Computed values

PET-OMAD-S (machine-learned potential) gives Ti₆ZnSi (Pm3̄, No. 200) (remark: without LO-TO splitting) a highest-frequency Γ mode without LO–TO splitting of 278 1/cm.

GAM gives Zr₂ReRh (P4/mmm, No. 123) (remark: without LO-TO splitting) a highest-frequency Γ mode without LO–TO splitting of 264 1/cm.

optB88-vdW gives rock-salt PbSe (Fm3̄m, No. 225) (remark: without LO-TO splitting) a highest-frequency Γ mode without LO–TO splitting of 44 1/cm. In the lab, it shows a zone-centre TO phonon of 5.5 meV (rock-salt).

r²SCAN predicts that Hg₂Cd₂S₃Se (P3m1, No. 156) (remark: without LO-TO splitting) has a highest-frequency Γ mode without LO–TO splitting of 285 1/cm.

GGA-PBEsol gives Al₃Zn₂Sn (P4/mmm, No. 123) (remark: without LO-TO splitting) a highest-frequency Γ mode without LO–TO splitting of 226 1/cm.

GFN1-xTB (tight binding) gives Sn₅Ge₄Si₃ (P3m1, No. 156) (remark: without LO-TO splitting) a highest-frequency Γ mode without LO–TO splitting of 370 1/cm.

rVV10 predicts that CdBr₂ (P3m1, No. 156) (remark: without LO-TO splitting) has a highest-frequency Γ mode without LO–TO splitting of 174 1/cm.

SevenNet-0 (machine-learned potential) gives Y₂ZnGeO₆ (R3, No. 146) (remark: without LO-TO splitting) a highest-frequency Γ mode without LO–TO splitting of 616 1/cm.

rigid-ion Morse (force field) predicts that TiSiO4 (I-4) (remark: without LO-TO splitting) has a highest-frequency Γ mode without LO–TO splitting of 1057 1/cm.

HSE gives MoB₂ (P6₃/mmc, No. 194) (constrained to the CrB₂ lattice) (remark: without LO-TO splitting) a highest-frequency Γ mode without LO–TO splitting of 1114 1/cm.

PET-MAD-S 1.6 (machine-learned potential) gives Zn₃Te₂Cl₂ (I2₁3, No. 199) (remark: without LO-TO splitting) a highest-frequency Γ mode without LO–TO splitting of 246 1/cm.

HSE gives BaSr₃O₄ (Pm3̄m, No. 221) (+2% (001) biaxial strain) (remark: without LO-TO splitting) a highest-frequency Γ mode without LO–TO splitting of 315 1/cm.

LDA gives ZnTe (P6₄22, No. 181) (+2.4% (112̄0) biaxial strain) (remark: without LO-TO splitting) a highest-frequency Γ mode without LO–TO splitting of 193 1/cm. When unstrained ZnTe (zinc blende, F-43m) is measured, the highest zone-centre phonon is 177 cm⁻¹ (single crystal, 300 K, off-resonance Raman).

HSE gives L12 Ni₃In (uniaxially strained by -2.4% along [001]) (remark: without LO-TO splitting) a highest-frequency Γ mode without LO–TO splitting of 257 1/cm.

HSE gives WMoSn (I4/mmm, No. 139) (remark: without LO-TO splitting) a highest-frequency Γ mode without LO–TO splitting of 261 1/cm.

GGA-PBEsol predicts that coesite (SiO₂) (+1.2% (100) biaxial strain) (remark: without LO-TO splitting) has a highest-frequency Γ mode without LO–TO splitting of 1171 1/cm. As measured, unstrained SiO2 (rutile (stishovite), P42/mnm) has a highest zone-centre phonon of 967 cm⁻¹ (Raman scattering).

HSE gives MnRhPtSn (F4̄3m, No. 216) (remark: without LO-TO splitting) a highest-frequency Γ mode without LO–TO splitting of 203 1/cm.

SevenNet-l3i5 (machine-learned potential) predicts that SrBi₂HfO₆ (R3, No. 146) (remark: without LO-TO splitting) has a highest-frequency Γ mode without LO–TO splitting of 595 1/cm.

PET-MAD-S 1.6 (machine-learned potential) predicts that La₂RhCuC (P4/mmm, No. 123) (remark: without LO-TO splitting) has a highest-frequency Γ mode without LO–TO splitting of 745 1/cm.

GGA-PBEsol predicts that Ga₄AlN₂As₃ (R3m, No. 160) ((0001)-plane biaxial strain: +1%, cell clamped out of plane) (remark: without LO-TO splitting) has a highest-frequency Γ mode without LO–TO splitting of 672 1/cm.

PET-OMAD-S (machine-learned potential) predicts that beta-TeO₃ (2 GPa) (remark: without LO-TO splitting) has a highest-frequency Γ mode without LO–TO splitting of 741 1/cm.

GGA-PBEsol predicts that La₂SnTe (R3̄m, No. 166) (remark: without LO-TO splitting) has a highest-frequency Γ mode without LO–TO splitting of 138 1/cm.

PET-OMat-S (machine-learned potential) predicts that AgCuSn (Cc) (remark: without LO-TO splitting) has a highest-frequency Γ mode without LO–TO splitting of 155 1/cm.

PET-OMAD-S (machine-learned potential) predicts that In₄Al₃Sb₆As (R3m, No. 160) (remark: without LO-TO splitting) has a highest-frequency Γ mode without LO–TO splitting of 316 1/cm.

GGA-PBEsol gives Tl3TaS4 (I-43m) (remark: without LO-TO splitting) a highest-frequency Γ mode without LO–TO splitting of 422 1/cm.

HSE gives TiWVC₃ (P3m1, No. 156) (+1% (101̄0) biaxial strain) (remark: without LO-TO splitting) a highest-frequency Γ mode without LO–TO splitting of 691 1/cm.

GGA-PBEsol gives Pb2Zn3S2Se3 (R3m) (on the lattice of Hg2Zn3S2Se3) (remark: without LO-TO splitting) a highest-frequency Γ mode without LO–TO splitting of 336 1/cm.

GGA-PBEsol predicts that LaIr₂Ga₂ (I4/mmm, No. 139) (remark: without LO-TO splitting) has a highest-frequency Γ mode without LO–TO splitting of 250 1/cm.

GGA-PBEsol predicts that CaLi (Pm3̄m, No. 221) (remark: without LO-TO splitting) has a highest-frequency Γ mode without LO–TO splitting of 263 1/cm.

GGA-PBEsol predicts that VPbO₂ (R3̄m, No. 166) (uniaxially strained by +2% along [11̄00]) (remark: without LO-TO splitting) has a highest-frequency Γ mode without LO–TO splitting of 488 1/cm.

HSE gives Ca₄AsSbO (I4mm, No. 107) (+0.8% (100) biaxial strain) (remark: without LO-TO splitting) a highest-frequency Γ mode without LO–TO splitting of 376 1/cm.

r²SCAN predicts that BaIrRhO₆ (P312, No. 149) (remark: without LO-TO splitting) has a highest-frequency Γ mode without LO–TO splitting of 695 1/cm.